Computed values

At the LDA level, LaZn (Pm$\bar{3}$m, no. 221) shows a volume of 24 Å³/atom. In the lab, it shows a volume of 26.37 Å³/atom (diffraction).

According to PBE+D3(BJ), WSSe (P-3m1) has a volume of 19 Å³/atom.

At the r2SCAN level, TlCl (Pm-3m) shows a volume of 28 Å³/atom. In the lab, it shows a volume of 29.68 Å³/atom (diffraction).

At the PET-OMat-S (machine-learned potential) level, ordered Sc$_{0.75}$Al$_{0.25}$N (Imm2, no. 44) shows a volume of 13 Å³/atom.

At the r2SCAN level, AgBiO$_2$ (P4mm, no. 99) shows a volume of 15 Å³/atom.

At the SevenNet-0 (machine-learned potential) level, Na$_6$O$_2$BrI (P4/mmm, no. 123) shows a volume of 20 Å³/atom.

At the PBEsol level, β-yttrium disilicate (C2/m, no. 12) (+1% axial strain in the [010] direction) shows a volume of 13 Å³/atom. Experimentally, unstrained Y2Si2O7 (C2/m) has a volume of 12.92 Å³/atom (280 K, diffraction).

According to PET-MAD-S 1.6 (machine-learned potential), Nb$_4$VC$_2$N$_3$ (P$\bar{6}$m2, no. 187) (-2.25% axial strain in the [11$\bar{2}$0] direction) has a volume of 11 Å³/atom.

According to PBE+U, WTiO$_4$ (Cmmm, no. 65) has a volume of 11 Å³/atom.

At the PBEsol level, NaLaMn2O6 (P4/mmm) (spins alternating (001) planes) shows a volume of 11 Å³/atom.

At the PET-OMat-S (machine-learned potential) level, niobium nitride (P6$_3$mc, no. 186) shows a volume of 13 Å³/atom. When NbN (Fm-3m) is measured, the volume is 10.52 Å³/atom (diffraction).

At the PBEsol level, NbWV$_2$O$_8$ (Cmm2, no. 35) (non-spin-polarized) shows a volume of 10 Å³/atom.

At the MEAM (force field) level, L12 TiPt3 (Pm-3m) (-2.4% biaxial strain in the (001) plane) shows a volume of 15 Å³/atom. When unstrained TiPt3 (Pm-3m) is measured, the volume is 14.80 Å³/atom (diffraction).

At the PBE level, FeIrMn$_2$ (Fm$\bar{3}$m, no. 225) (-0.5% axial strain in the [001] direction) shows a volume of 13 Å³/atom.

At the PET-OMat-S (machine-learned potential) level, HfPtSi$_2$ (Pmn2$_1$, no. 31) (under biaxial strain of -3% in the (100) plane) shows a volume of 15 Å³/atom.

According to optB88-vdW, t-selenium has a volume of 27 Å³/atom. As measured, it has a volume of 27.26 Å³/atom (diffraction).

According to revPBE+D3(BJ), B2 AuMg (+2.4% axial strain in the [001] direction) has a volume of 17 Å³/atom. Experimentally, unstrained AuMg (Pm-3m) has a volume of 17.31 Å³/atom (diffraction).

According to MACE-MPA-0+D3(BJ) (machine-learned potential), InGa$_5$As$_6$ (P3m1, no. 156) (-2% axial strain in the [0001] direction) has a volume of 24 Å³/atom.

At the PBE+D4 level, AuCu2I3 (P3m1) (-2.4% uniaxial strain along [11-20]) shows a volume of 29 Å³/atom.

At the LDA level, CuAu-ordered Ga$_{0.5}$Al$_{0.5}$N (+1.5% axial strain in the [001] direction) shows a volume of 11 Å³/atom.

At the MACE-MPA-0+D3(BJ) (machine-learned potential) level, HfSnGe$_2$O$_8$ (Cmm2, no. 35) shows a volume of 11 Å³/atom.

According to PET-OMat-S (machine-learned potential), PtCoO2 (R-3m) (+1% uniaxial strain along [0001]) has a volume of 11 Å³/atom.

At the revPBE+D3(BJ) level, wurtzite aluminum nitride (P6$_3$mc, no. 186) (+3% axial strain in the [11$\bar{2}$0] direction) shows a volume of 10 Å³/atom. Measurements on unstrained AlN (P63mc) find a volume of 10.43 Å³/atom (diffraction).

According to PBE, Ti2ZrMoGe4 (C2/m) has a volume of 18 Å³/atom.

At the PBE level, sphalerite zinc telluride (under biaxial strain of +1.5% in the (110) plane) shows a volume of 30 Å³/atom. Measurements on unstrained ZnTe (F-43m) find a volume of 28.22 Å³/atom (diffraction).

At the PBEsol level, LaAlO3 (Imma) (at 3 GPa) shows a volume of 11 Å³/atom. In the lab, LaAlO3 (Pm-3m) at ambient pressure shows a volume of 11.08 Å³/atom (diffraction).

At the MACE-MPA-0 (machine-learned potential) level, Zn2SiO4 (I-42d) shows a volume of 12 Å³/atom. When Zn2SiO4 (R-3) is measured, the volume is 12.42 Å³/atom (diffraction).

At the WC level, RuCoZr$_2$Si$_8$ (P2/m, no. 10) (external pressure of 2.5 GPa) shows a volume of 16 Å³/atom.

According to PBE+D3(BJ), PbSiC$_2$ (I$\bar{4}$2d, no. 122) has a volume of 14 Å³/atom.

According to revPBE, rock-salt TlBr (Fm-3m) has a volume of 42 Å³/atom. In experiments on TlBr (Pm-3m), the volume is 31.52 Å³/atom (diffraction).

According to PET-OMat-S+D3(BJ) (machine-learned potential), In$_2$Ga$_4$AlP$_7$ (Imm2, no. 44) has a volume of 22 Å³/atom.

At the CHGNet 0.3.0 (machine-learned potential) level, ordered In$_{0.5}$Ga$_{0.5}$As (R$\bar{3}$m, no. 166) shows a volume of 22 Å³/atom.